r2SCAN+D3(BJ) run on ordered Hf0.8Zr0.2Se2 (#164), -1.6% (0001) biaxial strain finished: strain-induced change in total energy = 6.337 meV atom⁻¹, average in-plane stress (σxx + σyy)/2 (tensile > 0) = -2.513 GPa
rigid-ion Morse (force field) run on ordered Mg0.5Zn0.5O (#31), ε_[010] = -2%, uniaxial finished: wavenumber of the lowest-lying optical phonon at the Brillouin zone centre (negative if imaginary) = 117.5 cm-1
DFT (r2SCAN) run on V7FeAg4O16 (#6) finished: computed gap between occupied and unoccupied bands at the sampled k-points (may overestimate the band gap, reported as 0 below 0.1 eV) = 0.00 eV
DFT-LDA run on Cs2NaBiF6 (#225) finished: atomic volume = 17.8 Å^3/atom [experimental value: volume 19.40 Å³/atom (diffraction)]